Calculated properties

compound; space group; system; lab value; functional; result
CdTe; -; (001) biaxial strain, ε = +1.2%; -; PBE+D3(BJ); lowest optical phonon at the zone centre (negative if imaginary) 143.3 cm⁻¹
ordered Sr0.5Ca0.5TiO3; I-42m, no. 121; shear strain of +4.5% between the [100] and [001] directions; -; DFT (PBEsol); lowest optical phonon at the zone centre (negative if imaginary) -48.66 cm⁻¹
NbN; P6_3mc, no. 186; -; -; r2SCAN meta-GGA; lowest optical phonon at the zone centre (negative if imaginary) 104.9 cm⁻¹
stishovite (SiO2); P42/mnm; at 5 GPa; -; PET-OMat-S (machine-learned potential); lowest optical phonon at the zone centre (negative if imaginary) 179.7 cm⁻¹
ordered Na0.5Li2.5Bi; P3m1, no. 156; -; -; PET-OMat-S+D3(BJ) (machine-learned potential); lowest optical phonon at the zone centre (negative if imaginary) 37.41 cm⁻¹
InTe; Pnnm; -; -; DFT (PBEsol); lowest optical phonon at the zone centre (negative if imaginary) 28.88 cm⁻¹
ordered In0.5Al0.5Sb0.5As0.5; R3m, no. 160; -; -; DFT (PBEsol); lowest optical phonon at the zone centre (negative if imaginary) 44.34 cm⁻¹
ordered In0.5Ga0.5Te; I4/mcm, no. 140; +3.6% biaxial (001) strain at constant perpendicular cell length; -; CHGNet 0.3.0 (machine-learned potential); lowest optical phonon at the zone centre (negative if imaginary) -44.53 cm⁻¹
ScGaB2N4; P-42m; -; -; DFT (PBEsol); "lowest optical phonon at the zone centre (negative if imaginary) 206.2 cm⁻¹; mean electronic relative permittivity 7.024; long-wavelength refractive index (mean over directions) 2.650; birefringence (extraordinary less ordinary index) 0.275"
Pb2SnTiO6; R3m, no. 160; -; -; DFT (PBEsol); "lowest optical phonon at the zone centre (negative if imaginary) -101.0 cm⁻¹; mean electronic relative permittivity 6.759; long-wavelength refractive index (mean over directions) 2.600; birefringence (extraordinary less ordinary index) -0.032"
ZnIn2Se4; I-4; +2.25% biaxial strain in the (001) plane; ZnIn2Se4 (I-4): electronic permittivity 6.84 (film, nanostructure, transmittance and reflectance); r2SCAN meta-GGA; "lowest optical phonon at the zone centre (negative if imaginary) 68.45 cm⁻¹; mean electronic relative permittivity 6.674; long-wavelength refractive index (mean over directions) 2.583"
ordered Hf0.5Zr0.5Se2; -; isolated sheet; -; DFT-LDA; lowest optical phonon at the zone centre (negative if imaginary) 24.76 cm⁻¹
AuCuSn2; P-3m1, no. 164; -; -; PET-OMAD-S (machine-learned potential); lowest optical phonon at the zone centre (negative if imaginary) 81.43 cm⁻¹
TaMoS4; P-6m2, no. 187; -; -; r2SCAN+D3(BJ)-ATM; lowest optical phonon at the zone centre (negative if imaginary) 23.60 cm⁻¹
SbTaS4; P-6m2, no. 187; -; -; rVV10; lowest optical phonon at the zone centre (negative if imaginary) 19.06 cm⁻¹
Gd2O2Se; P-3m1; +0.75% uniaxial strain along [0001]; -; DFT (PBEsol); lowest optical phonon at the zone centre (negative if imaginary) 102.1 cm⁻¹